Calculated properties

crystal  symmetry  system  functional  volume [Å³/atom]  lab value
K2BeGeTe4  I-42m  -  r2SCAN+rVV10  30  -
Al7Sc8CoF48  R-3, #148  -  r²SCAN  13  -
WRb2F6  P-3m1, #164  -  r2SCAN+U  17  -
titanium trisulfide (TiS3)  P21/m, #11  -  r2SCAN+rVV10  19  volume 18.12 Å³/atom (293 K, diffraction)
HeV54  P-4m2, #115  spin-restricted  r²SCAN  13  -
Bi7Al8WB16O48  C2, #5  -  r²SCAN  13  -
LaGaTe2  Pmc21  -  r2SCAN+rVV10  31  -
Ag32MoY31  Im-3m, #229  -  r²SCAN  24  -